CaAl2HfO6 (space group Imm2) (+2.4% uniaxial strain along [100]) was studied in HSE06@PBE, where its calculated smallest direct gap equals 6.002 eV.
In experiments on CuO2Sc (R-3m) at ambient pressure, the volume is 12.75 Å³/atom (diffraction). 3R-CuO2Sc (at 6 GPa) was studied in PBE, where its volume equals 12.7 Å³/atom.
Within WC, CoNiSn4 (space group P4/nmm) is found to have a density of states within about 0.4 eV of the Fermi level of 0.500 states/eV per atom.
Within PBEsol, NaO3Sb (space group P4/mbm) is found to have a bulk modulus of 149 GPa.
Experimentally, TeZr (Pnma) has a = 7.391, b = 3.772, c = 6.943 Å (293 K, diffraction, on the paper's own axes). Within PBEsol, MnP-type TeZr is found to have a lattice constant a of 7.323 Å, a lattice constant b of 3.724 Å, a lattice constant c of 6.923 Å, a density of 7.698 g/cm³, a mean distance to the nearest neighbour of 2.849 Å and a shortest distance from Zr to another atom of 2.849 Å.
Within PBE, LuAl3O6 (space group R3) (-0.8% uniaxial strain along [1-100]) (remark: doubtful) is found to have a hole mass (harmonic mean over directions) of 2.437 m_e.
CdMnBi2 (space group P4/nmm) was studied in r2SCAN (remark: not the ground state), where its magnetic moment equals 0.94 μB/atom.
RbGaCuN2 (space group P-4m2) was studied in PET-MAD-S 1.6 (machine-learned potential), where its volume equals 17.5 Å³/atom.
Sc3GaSi (space group Pm-3m) was studied in PET-OMAD-S (machine-learned potential), where its longitudinal speed of sound in a polycrystal equals 5.868 km/s, its transverse speed of sound in a polycrystal equals 3.467 km/s and its elastic Debye temperature equals 398.2 K.
Within PBE, Al2GaLuO6 (space group R3) (+1.2% biaxial strain in the (10-10) plane) (remark: doubtful) is found to have a hole mass (harmonic mean over directions) of 2.946 m_e.
Ga4In4SSe7 (space group Pm) (+1.2% uniaxial strain along [010]) was studied in PBE+D3(BJ), where its volume equals 26.7 Å³/atom.
FeNi2Pd (space group P4/mmm) was studied in revTPSS, where its magnetic moment equals 1.18 μB/atom.